Simulation summary

## RbNa$_{2}$NbO$_{4}$ [No. 121]
DD-r²SCANH results
calculated band-gap energy: 7.78 eV

## AgCuAl [No. 187]
r²SCAN+D3(BJ) results
calculated band-gap energy: 0.00 eV

## NaKSe [No. 216]
r2SCAN meta-GGA results
calculated band-gap energy: 2.55 eV

## Mo3In [Pm-3n]
N12 results
calculated band-gap energy: 0.00 eV

## Ti$_{2}$Ta$_{2}$C$_{3}$ [No. 12]
DFT (PBEsol) results
calculated band-gap energy: 0.00 eV

## Rh [P63/mmc], +2% biaxial strain in the (0001) plane, other dimensions held
DFT-LDA results
calculated band-gap energy: 0.00 eV
expt.: unstrained Rh (Fm-3m): band gap 0 eV (a metal, no gap)

## RaSrSTe [No. 160], +1% axial strain in the [0001] direction
WC results
calculated band-gap energy: 1.64 eV

## LuGaO$_{3}$ [No. 155], lattice fixed to that of ScGaO$_{3}$
HSE06 hybrid DFT results
calculated band-gap energy: 5.64 eV

## Sc$_{3}$RuLiAg [No. 139]
HSE06 hybrid DFT results
calculated band-gap energy: 0.00 eV

## ZrTaC [No. 12]
HSE06 hybrid DFT results
calculated band-gap energy: 0.00 eV

## BeAl2Te4 [I-4]
HSE06 hybrid DFT results
calculated band-gap energy: 2.47 eV

## brownmillerite Sr$_{2}$In$_{2}$O$_{5}$ [No. 46], -2.4% (100) biaxial strain
SCAN+rVV10 results
calculated band-gap energy: 1.22 eV

## Nb$_{6}$SbAl [No. 200], lattice fixed to that of Nb$_{6}$WAl
HSE06 hybrid DFT results
calculated band-gap energy: 0.00 eV

## ordered GeS$_{0.5}$Te$_{0.5}$ [No. 8], -0.5% (001) biaxial strain
r²SCAN0 results
calculated band-gap energy: 1.40 eV

## Mg$_{3}$Te$_{2}$S [No. 9], 0.5 GPa
DFT (PBEsol) results
calculated band-gap energy: 2.26 eV

## Al$_{5}$As$_{2}$Bi$_{3}$ [No. 160], lattice fixed to that of Al$_{5}$As$_{2}$Sb$_{3}$
HSE06 hybrid DFT results
calculated band-gap energy: 0.57 eV